compound & space group & system & theory & remark & highest-frequency Γ mode without LO–TO splitting [cm^-1] & expt. \\
\hline
rutile SnO2 & P42/mnm & +3.6% shear strain between [001] and [110] & rev-vdW-DF2 & without LO-TO splitting & 737 & unstrained SnO2 (rutile (cassiterite), P42/mnm): highest zone-centre phonon = 773 cm⁻¹ (Raman) \\
ZrTiAs & I4/mmm & pressure: 10 GPa & MACE-MPA-0 (machine-learned potential) & without LO-TO splitting & 336 & - \\
In$_{4}$NAs$_{3}$ & Pmm2 & - & GGA-PBEsol & without LO-TO splitting & 471 & - \\
hcp Ru & P63/mmc & +3% uniaxial strain along [11-20] & GFN1-xTB (tight binding) & without LO-TO splitting & 200 & - \\
Lu$_{2}$Co$_{2}$Al & Immm & - & r²SCAN & without LO-TO splitting & 324 & - \\
Mg$_{2}$Zn$_{3}$CdS$_{2}$Se$_{4}$ & P1 & (100) in-plane biaxial strain of -1.5% & GGA-PBEsol & without LO-TO splitting & 358 & - \\
dhcp Pd & P63/mmc & - & PET-MAD-S 1.6 (machine-learned potential) & without LO-TO splitting & 220 & - \\
Mg$_{2}$Hg$_{2}$ZnTe$_{5}$ & R3m & - & PET-OMat-S (machine-learned potential) & without LO-TO splitting & 258 & - \\
Li$_{3}$CoO$_{4}$ & Cmmm & - & GGA-PBEsol & not the ground state; without LO-TO splitting & 625 & - \\
Ba$_{4}$Cd & I4/m & - & PET-OMat-S (machine-learned potential) & without LO-TO splitting & 80 & - \\
Rb$_{2}$HOBr & P2$_{1}$/m & [001] axis strained uniaxially by +0.5% & r²SCAN & without LO-TO splitting & 3766 & - \\
AgPbSeF & P4/nmm & - & N12 & without LO-TO splitting & 244 & - \\
rock salt MgSe & - & - & LDA & without LO-TO splitting & 196 & - \\
cubic WO$_{3}$ & - & strained +4.5% in shear between [001] and [110] & LDA & without LO-TO splitting & 633 & - \\
Pb$_{5}$SSe$_{2}$Te$_{2}$ & R3m & - & r²SCAN & without LO-TO splitting & 196 & - \\
hexagonal WSi$_{2}$ & P6$_{2}$22 & +1.6% [11-20] uniaxial strain, lateral dimensions fixed & N12 & without LO-TO splitting & 412 & WSi2 (I4/mmm): highest zone-centre phonon = 450 cm⁻¹ (film, Raman scattering) \\
Pd$_{5}$Sn & C2/m & (010) in-plane biaxial strain of +3% & r²SCAN & without LO-TO splitting & 197 & - \\
Al4NP2Sb & P-4m2 & +0.8% biaxial strain in the (110) plane & HSE & without LO-TO splitting & 503 & - \\
Hf$_{2}$CuIn & P4/mmm & - & HSE & without LO-TO splitting & 151 & - \\
wurtzite BP & - & (11-20) in-plane biaxial strain of +1.5% & GFN1-xTB (tight binding) & without LO-TO splitting & 776 & unstrained BP (zinc blende, F-43m): highest zone-centre phonon = 794 cm⁻¹ (300 K, Raman scattering) \\
InSiTe$_{3}$ & P-31m & (0001) in-plane biaxial strain of +2.4% & LDA & without LO-TO splitting & 489 & - \\
CsRb2Na3Bi2 & R-3m & - & HSE & without LO-TO splitting & 234 & - \\
Ir$_{2}$Si & Fm-3m & - & LDA & without LO-TO splitting & 396 & - \\
full-Heusler TiFe$_{2}$Ge & - & in the TiFe$_{2}$Si lattice & PET-OMat-S (machine-learned potential) & without LO-TO splitting & 311 & - \\
AuTaF$_{6}$ & P4$_{2}$/mcm & - & r²SCAN & without LO-TO splitting & 688 & - \\
TaNb$_{2}$Sb$_{3}$ & Imm2 & pressure: 3 GPa & r²SCAN & without LO-TO splitting & 245 & - \\
Ti$_{4}$PAsBiSb & P2/m & (001) in-plane biaxial strain of +3% & MACE-MPA-0 (machine-learned potential) & without LO-TO splitting & 373 & - \\
OsCu$_{5}$ & Cmmm & in the OsPt$_{5}$ lattice & GGA-PBEsol & without LO-TO splitting & 144 & - \\
ordered Cs$_{1.5}$Rb$_{0.5}$S & P-4m2 & - & GGA-PBEsol & without LO-TO splitting & 176 & - \\
CdI2-type SiS2 & P-3m1 & +3% biaxial strain in the (0001) plane, other dimensions held & BEEF-vdW & without LO-TO splitting & 531 & unstrained SiS2 (bulk chain structure of edge-sharing tetrahedra, Ibam): highest zone-centre phonon = 630 cm⁻¹ (Raman) \\
PdAuIn & Imma & in the NiAuIn lattice & HSE & without LO-TO splitting & 286 & - \\
Ba2RuZnN & P4/mmm & - & SevenNet-l3i5 (machine-learned potential) & doubtful: it relaxed to a cell whose proportions differ from the given one's by over 8%; without LO-TO splitting & 335 & - \\